Ta2Nb3N5 in Amm2, orthorhombic, point defect C_{N} (site 1 of 3), 10% C by DFT-PBE => lattice constant a 2.884 Å, lattice constant b 14.82 Å, lattice constant c 5.141 Å, mean distance from the doped site to its 6 nearest neighbours 2.234 Å, change in volume per atom 0.448 %
W3MoS8 in Cm, monoclinic by DFT-HSE06 => computed band gap 1.46 eV; vs experiment: Mo0.25W0.75S2 (alloy, P63/mmc): optical gap 1.9 eV (1 layer, reflectance contrast at room temperature)
In6AlGaN8 in Cm, monoclinic by DFT-PBEsol => hole mass (harmonic mean over directions) 0.181 m_e, energy of mixing from In3GaN4 and In3AlN4 in the Cm structure 0.446 meV/atom
Mg2Zn3S3Se2 in R3m, rhombohedral by optB88-vdW => hole mass (harmonic mean over directions) 0.410 m_e
YSc2AlN4 in P2/m, monoclinic, point defect Sr_{Sc} (site 2 of 2), 1 in 8 by DFT-PBE (remark: doubtful: the cells may differ in a second way, such as a distortion that only some of them made, so their differences needn't come from the stated change) => lattice constant a 5.680 Å, lattice constant b 3.213 Å, lattice constant c 5.724 Å, change in volume per atom 3.774 %
Th4As3P in Im-3m, cubic by DFT-PBEsol => bulk modulus 108 GPa
vacancy-ordered double perovskite Rb2WCl6 in Fm-3m, (111) surface, 22.7 Å film by DFT-PBEsol => density of states within about 0.2 eV of the Fermi level 1.181 states/eV per atom
3C-SiC in F-43m, (110) surface, 9.2 Å film, hydrogen-capped by PET-MAD-S 1.6 (machine-learned potential) => surface energy relative to the bulk and H2 molecules 0.073 J/m²
In3Ga5Al2Sb10 in Pm by DFT-r2SCAN => mean distance from Ga to its 4 nearest neighbours 2.672 Å, mean distance from In to its 4 nearest neighbours 2.805 Å
PtPdSe2S2(010) slab in P21/c, monoclinic, 8.3 Å film by DFT (LDA) => work function 5.45 eV
HfSnS4 in P2/m, Sc substituting for Hf, under +1.5% of biaxial strain in the (100) plane ({0001} on the underlying hexagonal axes), 1 in 4 by DFT-r2SCAN (remark: doubtful: it includes the strain energy of another functional's geometry) => substitution energy 0.82 eV
Sc4InAl2GaN8 in P2/m, monoclinic, point defect Ge_{Al}, 1 in 4 by DFT-r2SCAN => substitution energy 3.69 eV
In2SeS in P63mc, hexagonal by PBE+D3(BJ) (remark: without LO-TO splitting) => highest zone-center phonon 270 cm⁻¹
MgGeN2(11-20) slab in P3m1, trigonal, 6.5 Å film by DFT-PBE => surface energy 1.06 J/m²
Cd2ZnCl6 in C2/m, monoclinic by PBE+D3(BJ) => mean spacing of the layers 5.857 Å
Y2GaAlN4 in Cm, monoclinic by DFT-r2SCAN => highest zone-centre vibration of the computed cell 710.7 cm⁻¹